Calculated properties

With r2SCAN+U, we obtain for Cs₂NiCoO₄ (C2, no. 5) a shear modulus of 19 GPa and a Young's modulus (Y) of 51 GPa.

Calculations on BeMoO4 (P-1) with r2SCAN+rVV10, harmonic yield a minimum optical phonon frequency at q = 0 (r2SCAN, imaginary given as negative) of 71 1/cm, a r2SCAN frequency of the highest-lying Γ phonon before the LO-TO correction of 986 1/cm, a r2SCAN frequency of the softest cell-doubling mode (imaginary shown as negative) of 37 1/cm, a largest-magnitude imaginary frequency in the r2SCAN phonon spectrum (shown as negative, 0 if none) of 0 1/cm, a highest r2SCAN phonon frequency of 1050 1/cm and a mean phonon wavenumber at the r²SCAN level of 477 1/cm.

Calculations on Cu₂Ge₂MoTe₅ (P1̄, no. 2) with r2SCAN+rVV10 yield a net magnetization of 0.00 μB/atom.

Calculations on ScZrN (Cm) with r²SCAN yield a heat of formation of -1.44 eV/atom.

Calculations on BaBe₂P₂ (I4/mmm, no. 139) with r²SCAN yield a ρ of 3.99 g/cm^3, a formation energy with respect to competing phases of -163 meV atom⁻¹ and a crystal binding energy relative to isolated atoms of 4.14 eV/atom.

Calculations on Pt₃P₇ (Pc, no. 7) with r2SCAN+rVV10 yield a heat of formation of -0.70 eV/atom.

With r²SCAN, we obtain for Nb₅O₆ (C2/m, no. 12) a cell volume per atom of 12.4 Å3/atom.

With r²SCAN, we obtain for MoCr₃C₂ (P3̄m1, no. 164) a net magnetization of 0.00 μB/atom.

With r²SCAN, we obtain for AuBe (Cmcm, no. 63) a calculated energy gap of 0.00 eV. Experiment gives AuBe (P213) a band gap of 0 eV (a metal, no gap).

With r²SCAN, we obtain for Sr₂MgO₂(SO₄) (P2₁, no. 4) a ρ of 3.93 g/cm^3, a formation energy with respect to competing phases of 141 meV atom⁻¹ and a crystal binding energy relative to isolated atoms of 5.03 eV/atom.

With HSE, we obtain for Sr₂NdOsO₆ (C2/m, no. 12) (remark: 4f levels left out) a calculated energy gap of 2.24 eV.

Calculations on Sc₃MgCo₂ (P4/mmm, no. 123) with r²SCAN yield a bulk modulus K of 72 GPa.

Calculations on the (021) surface plane of MnFe₂B (Pnma, no. 62) with GGA-PBEsol yield a work function φ of 4.54 eV.

With r²SCAN, we obtain for MnTiTe₂ (R3̄m, no. 166) a cell volume per atom of 24.7 Å3/atom.

With r²SCAN, we obtain for HfMo2Mn (Fm-3m) a heat of formation of 0.20 eV/atom.

Calculations on Cu₃ZrO₄ (P1, no. 1) with r²SCAN yield a maximum local magnetic moment of 0.60 Bohr magnetons, a volume magnetization μ0M of 0.02 T, a Fermi-level spin polarization magnitude of 2 % and an energy gain of the FM state over the most stable alternative spin configuration of -36 meV per magnetic atom.